Pb₄Sn₃Se₂Te₅ [R3m], -2.25% biaxial strain in the (0001) plane / GGA-PBEsol / volume 30.3 Å³/atom
In₄Al₂N₃As₃ [P3m1] / LDA / volume 18.9 Å³/atom
LaY2Sc3O9 [Cm] / GGA-PBEsol / volume 12.7 Å³/atom
TeSe3O [P1], +3% uniaxial strain along [010] / PET-OMAD-S (machine-learned potential) / volume 24.5 Å³/atom
V-Cu-Ag compound V₆Cu₃Ag [Amm2], -2% biaxial strain in the (100) plane / SevenNet-0 (machine-learned potential) (remark: doubtful: it relaxed to a cell whose proportions differ from the given one's by over 8%) / volume 13.3 Å³/atom
tetragonal zircon bismuth vanadate [I4₁/amd], +0.8% biaxial strain in the (100) plane / HSE / volume 14.4 Å³/atom; vs observed: unstrained BiVO4 (I41/amd): volume = 14.63 Å³/atom (diffraction)
C₂H₈NO₂P [P2₁/c] / rVV10 / volume 8.4 Å³/atom
Ti-Co-Bi compound Ti₃CoBi [P2₁/m] / PET-OMat-S (machine-learned potential) / volume 18.3 Å³/atom
silver gallium telluride [Ima2] / r²SCAN / volume 31.0 Å³/atom; vs observed: AgGaTe2 (I-42d): volume = 29.51 Å³/atom (diffraction)
strontium hafnium tin oxide (SrHfSn₂O₆) [F4̄3m] / HSE / volume 13.6 Å³/atom
WHf₂Se₃Te₃ [Cm], at 4 GPa / r²SCAN+rVV10 / volume 23.6 Å³/atom
VZrCN [R3m] / GGA-PBEsol / volume 10.4 Å³/atom
sulfur [P2₁/c], at 6 GPa / MACE-MPA-0+D3(BJ) (machine-learned potential) / volume 20.3 Å³/atom; vs observed: S (Fddd) at ambient pressure: volume = 25.78 Å³/atom (diffraction)
full-Heusler MnRh₂Si / GGA-PBEsol / volume 12.9 Å³/atom
Zr-Ni-Au compound Zr₂NiAu [Pmc2₁] / HSE / volume 18.5 Å³/atom
Hf2TiO5 [Cmc21], at 8 GPa / HSE / volume 13.1 Å³/atom